[SCAN] NbRu3O8 [C2/m, No. 12], under 20 GPa: density of states within about 0.4 eV of the Fermi level = 0.583 states/eV per atom
[hybrid DFT (HSE06)] Co5CuAl6 [Cmmm]: density of states within about 0.4 eV of the Fermi level = 0.262 states/eV per atom, spin polarisation near the Fermi level = -9.61 %, largest spin moment on one atom = 1.273 μB
[PBEsol+SOC] Fe2Ga2O5 [P-3m1, No. 164], ferromagnetic (11-20) planes stacked antiferromagnetically: density of states within about 0.4 eV of the Fermi level = 0.622 states/eV per atom, largest spin moment on one atom = 3.590 μB, largest orbital moment on one atom, in size = 0.094 μB
[DFT (r2SCAN)] ordered Sn3Te0.5Se0.5 [Pmm2, No. 25], biaxially strained by +1.6% in the (010) plane: density of states within about 0.4 eV of the Fermi level = 0.358 states/eV per atom, energy relative to the unstrained cell = 2.239 meV/atom, mean in-plane stress, positive in tension = 1.547 GPa
[DFT (PBEsol)] Lu4Sb2BiAs [R-3m, No. 166], ordered, space group R-3m, 40% unlike pairs: density of states within about 0.4 eV of the Fermi level = 0.182 states/eV per atom
[HSE12] Co6Zn3Al2Ga [Cmmm, No. 65]: density of states within about 0.4 eV of the Fermi level = 0.253 states/eV per atom
[DFT (r2SCAN)] Hf2NbSnS8 [P2/m], +2% uniaxial strain along [001]: density of states within about 0.4 eV of the Fermi level = 0.262 states/eV per atom
[DFT (PBEsol)] HfTi2Cu4Si4 [Imm2], -0.5% biaxial strain in the (010) plane: density of states within about 0.4 eV of the Fermi level = 0.511 states/eV per atom, energy relative to the unstrained cell = 0.866 meV/atom, mean in-plane stress, positive in tension = -1.477 GPa
[hybrid DFT (HSE06)] In5AlN4Sb2 [P3m1, No. 156]: density of states within about 0.4 eV of the Fermi level = 0.173 states/eV per atom
[revTPSS] Ba2ScBiNb2O9 [Cmmm, No. 65]: density of states within about 0.4 eV of the Fermi level = 0.381 states/eV per atom
[DFT (r2SCAN)] SiCoGe [Pnma], +1% uniaxial strain along [010]: density of states within about 0.4 eV of the Fermi level = 0.574 states/eV per atom, energy relative to the unstrained cell = 0.803 meV/atom, uniaxial stress, positive in tension = 1.828 GPa
[DFT (PBEsol)] L12 PuPd3 [Pm-3m] (remark: not the ground state; doubtful): density of states within about 0.4 eV of the Fermi level = 2.151 states/eV per atom, largest spin moment on one atom = 4.525 μB [expt.: ordered moment 0.8 μB (for Pu, neutron diffraction)]